Calculated properties

| crystal | symmetry | system | functional | remark | result | experiment |
|---|---|---|---|---|---|---|
| h-lutetium manganite | P6$_3$cm | - | BEEF-vdW | - | spin moment per Mn atom 3.14 Bohr magnetons | ordered moment 3.7 μB (hexagonal YMnO3 type, for Mn, neutron diffraction) |
| chalcostibite CuSbS2 | Pnma | on the r2SCAN+rVV10 structure | r2SCANh | - | computed electronic band gap 1.6 eV | band gap 1.5 eV |
| PdCrO$_2$ delafossite | - | - | r2SCAN0 | - | C$_{33}$ 609 GPa; C$_{44}$ 52.1 GPa; C$_{66}$ 91.4 GPa | - |
| Dy-211 (BaDy$_2$CuO$_5$) | - | - | r2SCAN+D4, with PBEsol+U's ε∞ | - | ε(0) 18 | static permittivity 14.9 (ceramic, at 10.56 GHz) |
| MAX-phase chromium aluminum carbide | - | - | SCAN | - | speed of sound for longitudinal waves 8.11 km s⁻¹; transverse sound speed c$_T$ 5.02 km s⁻¹; θ$_D$ 738 K | longitudinal speed of sound 7550 m/s (211 MAX phase), transverse speed of sound 4770 m/s, or 4.77 km/s (211 MAX phase), Debye temperature 673 K (polycrystal, calorimetric, low-temperature heat capacity) |
| ZnTe | F-43m | - | r2SCANh | without LO-TO splitting | highest optical phonon frequency at Γ 177 1/cm | highest zone-centre phonon 176.8 cm⁻¹ (inelastic neutron scattering at room temperature) |
| MnNi | P4/mmm | - | PBE | - | spin moment per Mn atom 3.08 Bohr magnetons; spin moment per Ni atom 0.00 Bohr magnetons | MnNi (L1_0, P4/mmm): ordered moment 3.8 μB (for Mn) |
| Ta$_4$AlC$_3$ MAX phase | - | - | r2SCANh | - | bulk modulus 258 GPa | bulk modulus 260 GPa |